Computed values

Crystal & Symmetry & Case & Method & Remark & Result & measured \\
\hline
Rh$_2$ThSi$_2$ & I4/mmm, No. 139 & - & DFT-PBEsol & - & density of states N(E) averaged over approximately E$_F$ ± 0.4 eV 0.518 states/eV per atom & - \\
InGaNAs & P3m1 & (11-20) surface, 5.6 Å film & DFT (r2SCAN) & - & theoretical band gap 0.37 eV & - \\
TaW2Mo2C5 & P3m1 & - & DFT-PBEsol & - & elastic stiffness coefficient c$_{33}$ 897.1 GPa; elastic stiffness coefficient c$_{44}$ 247.4 GPa; Poisson's ratio (Voigt–Reuss–Hill average) 0.234 & - \\
BiInPCl & R3m, No. 160 & - & SevenNet-l3i5+D3(BJ) (machine-learned potential) & - & enthalpy of formation -0.41 eV per atom & - \\
SiSe$_2$ & I$\bar{4}$2d, No. 122 & (110) surface, 6.3 Å thin film & HSE06@PBE & - & IP 6.78 eV & - \\
Cd$_2$Au$_3$ & C2/m, No. 12 & (001) surface, 14.2 Å thin film & DFT-PBEsol & - & γ$_{surf}$ 0.96 J/m² & - \\
AlGaPSb & P3m1, No. 156 & (11$\bar{2}$0) surface, 6.2 Å thin film & DFT-PBE & - & conduction band minimum below the vacuum level 4.55 eV & - \\
SnSSe & P3m1, No. 156 & neutral Se monovacancy (site 1 of 2), calculated in a cell of 24 atoms & r²SCAN+rVV10 & - & M$_{tot}$ per cell 0.001 Bohr magnetons; max. atomic spin moment m$_s$ 0.000 Bohr magnetons & - \\
B1 NaF & - & (001) surface, 9.0 Å thin film & DFT-PBE & - & conduction band minimum below the vacuum level 0.97 eV & - \\
LaScTaNbO8 & C2 & - & DFT (LDA) & - & enthalpy of formation -3.45 eV per atom & - \\
SrRuO3 & I4/mcm & - & DFT-PBE & - & density of states N(E) averaged over approximately E$_F$ ± 0.4 eV 0.503 states/eV per atom; spin polarization near E$_F$ -27.96 %; max. atomic spin moment m$_s$ 1.316 Bohr magnetons & SrRuO3 (perovskite, Pnma): ordered moment 1.4 μB (for Ru, neutron diffraction) \\
InScSiGeO$_7$ & P1, No. 1 & neutral native Ge interstitial, 33 atoms per supercell, pure elements as reference & DFT-PBEsol & - & E$_f$ 3.59 eV & - \\
α-NaFeO2-type HfSrN$_2$ & - & (11$\bar{2}$0) surface, 8.2 Å thin film & PW91 & - & conduction band minimum below the vacuum level 1.57 eV & - \\
Ge$_2$Si & P2$_1$/m, No. 11 & As incorporated on the Si sublattice, 1-in-8 replacement & DFT-PBE & doubtful & ΔE$_{sub}$ 0.25 eV & - \\
W2MoGeSi5 & Cm & (010) surface, 9.2 Å film & DFT-PBE & - & mean nearest-neighbour distance 2.541 Å; z$_{max}$ − z$_{min}$ of the slab's atomic positions 7.424 Å; shortest interatomic distance 2.510 Å & - \\
MoW$_3$S$_8$ & Pmm2, No. 25 & - & GFN1-xTB (tight binding) & - & theoretical largest eigenvalue gap in the neighborhood of the Fermi level 1.423 eV; theoretical E$_{LUMO}$ − E$_{HOMO}$ 1.423 eV & Mo0.25W0.75S2 (alloy, P63/mmc): band gap 2.27 eV (1 layer, 300 K, scanning tunnelling spectroscopy) \\
orthorhombic ZnSiN2 & Pna21 & (100) surface, 13.1 Å film & DFT-PBE & - & conduction band minimum below the vacuum level 3.41 eV & - \\
Rh2O3 & R-3c & (0001) surface, 9.2 Å film & HSE06@PBE & - & IP 6.00 eV & - \\
CaGeN2 & I-42d & B substituting for Ge, 1 in 8 & PBE+D3(BJ) & doubtful: it includes the strain energy of another functional's geometry & ΔE$_{sub}$ 0.90 eV & - \\
Ga$_2$NiS$_4$ & - & nanosheet & DFT-PBE & - & theoretical E$_{LUMO}$ − E$_{HOMO}$ 0.178 eV; theoretical largest eigenvalue gap in the neighborhood of the Fermi level 0.308 eV & - \\
MgSiN$_2$ & P3m1, No. 156 & C incorporated on the N sublattice (3-fold site), 1-in-18 replacement & PBE+D3 & doubtful: the moment doesn't fit the electron count, so bands are partly filled on this k-mesh & M$_{tot}$ per cell 0.771 Bohr magnetons; max. atomic spin moment m$_s$ 0.123 Bohr magnetons & - \\
Al$_2$Ni & P$\bar{3}$m1, No. 164 & Zn incorporated on the Al sublattice, 1-in-18 replacement & DFT-PBEsol & - & ΔE$_{sub}$ 0.42 eV & - \\
ZrN & P63/mmc & Hf substituting for Zr, 25% Hf & LAK & - & density of states N(E) averaged over approximately E$_F$ ± 0.4 eV 0.275 states/eV per atom & - \\
Mg2SnGeN4 & Pc & - & PET-OMat-S (machine-learned potential) & - & enthalpy of formation -0.50 eV per atom & - \\